Simulation summary

Within PBEsol, Be3ZnO4 [I-42m] (+1.5% biaxial strain in the (001) plane) is found to have a lattice constant a of 4.087 Å, a lattice constant c of 7.715 Å, a density of 4.032 g/cm³, a mean distance to the nearest neighbour of 1.701 Å, a shortest distance from O to its first shell of neighbours of 1.657 Å and a longest distance from O to its first shell of neighbours of 1.695 Å.

Within LDA, CdInO4Sc [R3m] is found to have a lattice constant a of 3.424 Å, a lattice constant c of 27.55 Å, a density of 5.987 g/cm³ and a mean distance to the nearest neighbour of 2.088 Å.

Within PBEsol, Al3GaIn2N6 [Cm] (biaxially strained by -0.75% in the (001) plane) is found to have a lattice constant a of 11.93 Å, a lattice constant b of 3.222 Å, a lattice constant c of 7.758 Å, a density of 5.346 g/cm³, a mean distance to the nearest neighbour of 1.934 Å and a shortest distance from N to its first shell of neighbours of 1.881 Å.

Within PBE, CsInPd [F-43m] (at p = 1.5 GPa) is found to have a lattice constant a of 7.335 Å, a density of 5.961 g/cm³, a mean distance to the nearest neighbour of 3.176 Å and a mean distance from the Cs site to its 4 nearest neighbours of 3.176 Å.

Within rev-vdW-DF2, Ge4SSe2Te [Pm] is found to have a lattice constant a of 4.460 Å, a lattice constant b of 3.916 Å, a lattice constant c of 11.05 Å, a density of 5.234 g/cm³, a mean distance to the nearest neighbour of 2.560 Å and a β of the conventional cell of 90.67 °.

Within PBE, B27-BTi (biaxially strained by +2% in the (100) plane) is found to have a lattice constant a of 6.057 Å, a lattice constant b of 3.113 Å, a lattice constant c of 4.659 Å, a density of 4.436 g/cm³, a mean distance to the nearest neighbour of 2.099 Å and a shortest distance from Ti to its first shell of neighbours of 2.366 Å. When BTi (Pnma) is measured, a = 6.12, b = 3.06, c = 4.56 Å (diffraction, on the paper's own axes). When unstrained BTi (Pnma) is measured, the density is 4.5 g/cm³.

Within PBE, Ni3Ru3TiW [Pmm2] (biaxially strained by +4.5% in the (100) plane) is found to have a lattice constant a of 3.478 Å, a lattice constant b of 3.927 Å, a lattice constant c of 7.918 Å, a density of 10.92 g/cm³, a mean distance to the nearest neighbour of 2.606 Å and a shortest distance from Ti to its first shell of neighbours of 2.623 Å.

Within PBE, HfMgO12Sc6 [C2] (biaxially strained by -1% in the (001) plane) is found to have a lattice constant a of 11.59 Å, a lattice constant b of 9.071 Å, a lattice constant c of 5.843 Å, a density of 3.913 g/cm³, a mean distance to the nearest neighbour of 1.989 Å and a shortest distance from Mg to its first shell of neighbours of 2.122 Å.

theta-Al2Cu was studied in PBE, where its lattice constant a equals 6.046 Å, its lattice constant c equals 4.881 Å, its density equals 4.375 g/cm³, its mean distance to the nearest neighbour equals 2.535 Å and its shortest distance from Cu to another atom equals 2.440 Å. Experiment gives Al2Cu (I4/mcm) a = 6.06 Å (C16) and a density of 4.34 g/cm³ (θ, tetragonal).

Within rev-vdW-DF2, AlGeNV [P-6m2] (at p = 1.5 GPa) is found to have a lattice constant a of 2.903 Å, a lattice constant c of 15.89 Å, a density of 4.713 g/cm³, a mean distance to the nearest neighbour of 2.342 Å and a mean distance from the V site to its 3 nearest neighbours of 1.870 Å.

Within PBEsol, IrAl2 [P4/mmm] (+0.5% uniaxial strain along [110]) is found to have a lattice constant a of 4.262 Å, a lattice constant c of 2.795 Å, a density of 8.051 g/cm³, a mean distance to the nearest neighbour of 2.548 Å, a shortest distance from Al to its first shell of neighbours of 2.548 Å and a longest distance from Al to its first shell of neighbours of 3.026 Å.

Within PBE, LaNaO6Zr2 [Pmm2] (at p = 3 GPa) is found to have a lattice constant a of 4.085 Å, a lattice constant b of 8.285 Å, a lattice constant c of 4.150 Å, a density of 5.206 g/cm³, a mean distance to the nearest neighbour of 2.135 Å and a shortest distance from La to its first shell of neighbours of 2.488 Å.

Within r²SCAN, AlGa2InSb4 [P1] is found to have a lattice constant a of 4.415 Å, a lattice constant b of 7.654 Å, a lattice constant c of 7.656 Å, a density of 5.227 g/cm³ and a mean distance to the nearest neighbour of 2.678 Å.

Within PBEsol, ClLi4P [R-3m] is found to have a lattice constant a of 4.183 Å, a lattice constant c of 21.07 Å, a density of 1.469 g/cm³, a mean distance to the nearest neighbour of 2.434 Å, a shortest distance from Cl to its first shell of neighbours of 2.685 Å and a longest distance from Cl to its first shell of neighbours of 2.685 Å.

Within PBE, wurtzite SeZn [P63mc] (biaxially strained by +1.5% in the (0001) plane) is found to have a lattice constant a of 4.109 Å, a lattice constant c of 6.599 Å, a density of 4.968 g/cm³, a mean distance to the nearest neighbour of 2.493 Å, a shortest distance from Zn to its first shell of neighbours of 2.493 Å and a longest distance from Zn to its first shell of neighbours of 2.506 Å. Measurements on unstrained SeZn (wurtzite, P63mc) find a = 4.01, c = 6.54 Å and a density of 5.26 g/cm³ (300 K).

Ga2AlAs3 [P3m1] (-1% uniaxial strain along [11-20]) was studied in PBEsol, where its lattice constant a equals 4.023 Å, its lattice constant c equals 9.863 Å, its density equals 4.730 g/cm³, its mean distance to the nearest neighbour equals 2.455 Å, its shortest distance from Ga to its first shell of neighbours equals 2.456 Å and its longest distance from Ga to its first shell of neighbours equals 2.468 Å.